According to r2SCAN, Y-site Ta in Y2Al3Si2 (yttrium aluminum silicide) in #12 (1 in 8) has a substitution energy of 2.06 eV.

At the PBEsol level, ordered Mg0.5Hg0.5S(0 1 0) surface in #8 (9.4 Å film) (remark: doubtful: the cell's symmetry or starting geometry may have kept it from a lower structure) shows an E_vac − E_CBM of 4.37 eV.

At the PBEsol level, Ba2MgBi2 intermetallic in #72 shows a bulk modulus B of 30 GPa.

At the r2SCAN level, a neutral Ga vacancy (site 4 of 4) in In2Ga2P3As in #1 (32-atom cell) shows a mean radial displacement of the defect's first coordination shell (positive outward) of -0.043 angstrom and a maximum host-atom displacement Δr_max of 0.135 angstrom.

According to r2SCAN, a neutral Ac vacancy in a sheet of Ac2SiBr2 (35-atom cell) (remark: doubtful) has a workfunction of 4.71 eV.

At the HSE06 level, Sn2SiTeSe2S in Cm shows a calculated bandgap energy of 1.48 eV.

At the r2SCAN level, Bi-site Ge in Ba2SrNBi in #10 (1 in 6) shows a unit-cell parameter a of 5.278 angstrom, a lattice constant b of 5.489 angstrom, a lattice constant c of 5.519 angstrom, an average distance from the dopant site to its 12 nearest neighbors of 3.780 angstrom and an atomic volume change ΔΩ/Ω0 of -1.072 %.

According to PET-OMat-S (machine-learned potential), Ba3Cu2Si4 in C2/m has a formation enthalpy of -0.35 eV atom⁻¹.

Measurements on bulk GdNbO4 (monoclinic fergusonite, C2/c) find a band gap of 4.93 eV (powder, UV-vis diffuse reflectance). At the HSE06 level, monoclinic gadolinium niobate(0 1 0) surface (5.5 Å film) shows a calculated bandgap energy of 5.56 eV.

At the HSE06 level, a neutral Cu-on-Cd antisite in YbCu4Cd intermetallic in #216 (24-atom cell) shows a N(E) within ~0.4 eV of EF of 0.418 states/eV per atom.

At the r2SCAN+rVV10 level, a neutral Ni-on-Al antisite in Y3PdNiCuAl3 in #143 (27-atom cell) shows a N(E) within ~0.4 eV of EF of 0.677 states/eV per atom.

At the PET-OMat-S (machine-learned potential) level, Ag substituting for Rh in RhCu2 in P-3m1 (1 in 9) shows a substitution energy of 0.51 eV.

At the r2SCAN-L level, TaIrAl2 intermetallic in #123 shows a N(E) within ~0.4 eV of EF of 0.260 states/eV per atom.

According to PET-OMat-S (machine-learned potential), a neutral As-on-Sb antisite (site 1 of 3) in In5Ga3As5Sb3 in #8 (48-atom cell, from the pure elements) has an E_form of -0.48 eV.

At the r2SCAN+rVV10 level, In4GaPAs4 in Cm shows a calculated bandgap energy of 0.40 eV.

According to r2SCAN, the neutral Ga self-interstitial in ordered In0.75Ga0.25N in #121 (32-atom cell, from the pure elements) has an E_form of 5.61 eV.